trigonal SnTiS4 (space group #164) by PBE+D3(BJ) -> wavenumber of the lowest-lying optical phonon at the Brillouin zone centre (negative if imaginary) 33.35 cm^-1
trigonal Bi2Se (space group #164) by r2SCAN+D4 -> DOS within ~0.4 eV of E_F 0.446 states/eV per atom
rock-salt HfN, at 6 GPa by AM05 -> DOS within ~0.2 eV of E_F 0.292 states/eV per atom, avg. Fermi velocity v_F 11.28 10⁵ m/s, free-carrier plasma energy averaged over all directions 9.485 eV, directionally averaged resistivity–mean free path product 6.404 10⁻¹⁶ Ω m² [measured: HfN (Fm-3m): plasma energy 8.01 eV (film, 295 K, Drude-Lorentz fit to published optical spectra)]
orthorhombic Al4PAs2Sb (space group #25), +2.4% uniaxial strain along [100] by GFN1-xTB (tight binding) -> elastic strain energy 3.011 meV atom⁻¹, σ (uniaxial, tension positive) 1.757 GPa
rhombohedral NbTaAg2O6 (space group #146) by DFT-r2SCAN -> calculated energy gap 2.72 eV
Pt3Zn3Sn2 (space group Pmm2), +1% uniaxial strain along [100] by DFT-r2SCAN -> average volume per atom 16.7 Å^3/atom
CuZn2GaS4 (space group I-42m) by DFT-r2SCAN -> static dielectric constant κ 9.0
CsPbBr2I (space group Pmmm) by DFT-PBE -> CBM effective mass 0.55 m₀
rhombohedral AlGaIn2O6 (space group #146) by DFT-PBEsol -> unit cell dimension a 5.236 angstrom, unit cell dimension c 13.76 angstrom, calculated density 6.441 g/cm³, average nearest-neighbor distance 1.977 angstrom, shortest center-to-vertex distance in the Al coordination polyhedron 1.931 angstrom, first-shell Al bond distance (max.) 1.966 angstrom
Zr2Hf2Se4Te3S, isolated sheet, +2% uniaxial strain along a shortest lattice vector by DFT-HSE06 (remark: doubtful: the step to a band edge, which was taken from another method's bands, may not hold here) -> calculated direct band gap 0.243 eV
orthorhombic In2Mg2Ba4Si3Ge (space group #42), +1% uniaxial strain along [001] by PET-OMAD-S (machine-learned potential) -> average volume per atom 29.9 Å^3/atom
Pt3S2Se4 (space group C2/m), -2.4% biaxial strain in the (001) plane by optB88-vdW (remark: doubtful: it relaxed to a cell whose proportions differ from the given one's by over 8%) -> average volume per atom 21.1 Å^3/atom
SnGeSi2O8 (space group P3), +1.6% biaxial strain in the (0001) plane by GLLB-SC -> hole effective mass m_h* harmonically averaged over directions 3.894 m₀
Bi2S3, sheet by DFT-PBEsol -> E_vac − E_VBM 5.90 eV
B1 BaSe, +2.4% uniaxial strain along [111] by PBE0 -> calculated direct band gap 3.761 eV [measured: unstrained BaSe (NaCl type, Fm-3m): smallest direct gap 3.66 eV (single crystal, 2 K, direct gap at X point)]
CaCu5-type Cu5Sr by PET-OMAD-S (machine-learned potential) -> average volume per atom 15.3 Å^3/atom [measured: volume 16.21 Å³/atom (diffraction)]
KCrAs2O7 (space group C2), -4.5% biaxial strain in the (001) plane by DFT-PBE (remark: doubtful: the cells may differ in a second way, such as a distortion that only some of them made, so their differences needn't come from the stated change) -> largest on-site spin moment 2.946 μ_B
orthorhombic NiAsTe (space group #71) by DFT-PBE (remark: doubtful: it includes the strain energy of another functional's geometry) -> ΔE_f 0.05 eV atom⁻¹
monoclinic AgAuPt2 (space group #10) by AM05 (remark: doubtful: it includes the strain energy of another functional's geometry) -> ΔE_f -0.02 eV atom⁻¹
cubic AgLi (space group #221), on the lattice of LiPt by DFT-PBE -> DOS within ~0.2 eV of E_F 0.283 states/eV per atom, Hill-averaged shear modulus G_H 32.96 GPa, VRH Young's modulus 89.90 GPa, single-crystal elastic constant C11 132.8 GPa, single-crystal elastic constant C12 98.36 GPa, single-crystal elastic constant C44 50.78 GPa
D023 Al3Ti by PET-OMat-S (machine-learned potential) -> ΔE_f -0.39 eV atom⁻¹ [measured: Al3Ti (γ, I4/mmm): formation enthalpy -0.3687 eV/atom]
tetragonal WVO5 (space group #107) by DFT-r2SCAN -> DOS within ~0.2 eV of E_F 0.318 states/eV per atom
trigonal Pt3Sn2Se10 (space group #164) by DFT (LDA) -> DOS within ~0.4 eV of E_F 0.218 states/eV per atom
rhombohedral TaCrN2 (space group #166) by DFT (LDA) (remark: doubtful: it includes the strain energy of another functional's geometry) -> ΔE_f -1.27 eV atom⁻¹